Computed values

According to r²SCAN+rVV10, monoclinic F$_{11}$PPb$_{3}$ [C2/m] has a mass per unit volume of 6.92 g cm⁻³, a signed distance to the hull of all other phases (positive above) of 12 meV atom⁻¹ and a crystal binding energy relative to isolated atoms of 4.23 eV atom⁻¹.

According to r²SCAN+D4, triclinic F$_{4}$O$_{3}$S$_{2}$ [P1] has a mass per unit volume of 2.35 g cm⁻³.

At the r²SCAN level, tetragonal Al$_{8}$Fe$_{4}$Mn [I$\bar{4}$2m] shows a heat of formation of -0.23 eV atom⁻¹.

At the r²SCAN+rVV10 level, CoS [F-43m] shows a V/N of 18.7 Å3/atom. When CoS (P63/mmc) is measured, the volume is 12.66 Å³/atom (diffraction).

At the HSE level, tetragonal B$_{2}$O$_{3}$ [P4$_{1}$2$_{1}$2] shows a V/N of 12.8 Å3/atom. In the lab, B2O3 (P3121) shows a volume of 9.05 Å³/atom (diffraction).

At the r²SCAN+rVV10 level, trigonal NaNdSe$_{2}$ [P$\bar{3}$m1] (remark: 4f moments left out) shows a magnetic moment per atom of 0.00 μ_B/atom.

According to r²SCAN+rVV10, monoclinic AgFeI$_{6}$K$_{2}$ [C2] has a maximum local moment m$_{max}$ of 3.68 μ_B, a μ$_{0M}$ of 0.00 T and an energetic preference for ferromagnetism over the lowest-lying alternative ordering of -7 meV per magnetic atom.

According to r²SCAN, PaRuH3 [Cmcm] has a mass per unit volume of 10.89 g cm⁻³, a signed distance to the hull of all other phases (positive above) of 0 meV atom⁻¹, a crystal binding energy relative to isolated atoms of 4.33 eV atom⁻¹ and an electronic density of states at the Fermi level N(E$_{F}$) of 0.53 per eV per atom.

At the r²SCAN+rVV10 level, tetragonal C$_{2}$CaO$_{4}$ [P4$_{2}$/mnm] shows a magnetic moment per atom of 0.00 μ_B/atom.

At the r²SCAN level, orthorhombic Fe$_{2}$KTe$_{2}$ [Cmmm] shows a mass per unit volume of 5.12 g cm⁻³, a signed distance to the hull of all other phases (positive above) of 45 meV atom⁻¹ and a crystal binding energy relative to isolated atoms of 3.40 eV atom⁻¹.

At the HSE level, hexagonal CuPSr [P6$_{3}$/mmc] shows a heat of formation of -0.94 eV atom⁻¹.

According to r²SCAN+U fit to orders, mean field, Sr2Fe2O5 [P4/mmm] (transition: Néel) has a mean-field T_N from exchange constants fitted to magnetic orderings of 1155 K.